Simulation summary

PET-OMat-S (machine-learned potential) predicts that CrFe2MoTi4 [P4/mmm] has a volume of 14.1 Å³/atom. r2SCAN gives BaGeO6Os [P312] a volume of 14.5 Å³/atom. vdW-DF-C09 gives Y4AgZn [P4/mmm] a volume of 25.2 Å³/atom. PBEsol gives F6HfNb [Fm-3m] ((111) biaxial strain, ε = +0.5%) a volume of 17.5 Å³/atom. PET-OMAD-S (machine-learned potential) predicts that B11 AgTi [P4/nmm] (ε_[110] = +1.6%, uniaxial) has a volume of 16.5 Å³/atom. Measurements on unstrained AgTi (P4/mmm) find a volume of 17.17 Å³/atom (diffraction). PET-MAD-S 1.6 (machine-learned potential) gives Al12CoPt3 [P4/mmm] a volume of 14.2 Å³/atom. r²SCAN+SOC predicts that In8P7Sb [P-4m2] has a volume of 26.8 Å³/atom. MACE-MPA-0 (machine-learned potential) predicts that Nb7Ta2 [C2/m] (P = 2 GPa) has a volume of 18.1 Å³/atom. HISS predicts that α-molybdenum diboride [P6/mmm] (ε_[1-100] = -0.5%, uniaxial) has a volume of 8.5 Å³/atom. As measured, unstrained MoB2 (P6/mmm) has a volume of 8.14 Å³/atom (diffraction). SevenNet-l3i5 (machine-learned potential) predicts that NiPd5Si3 [I-4m2] (ε_[100] = -0.5%, uniaxial) has a volume of 15.3 Å³/atom. PET-OMat-S (machine-learned potential) gives P6PtSr [C2/m] a volume of 22.4 Å³/atom. PET-OMat-S (machine-learned potential) gives Cd2Pb4Se5Te [P-3m1] a volume of 28.7 Å³/atom.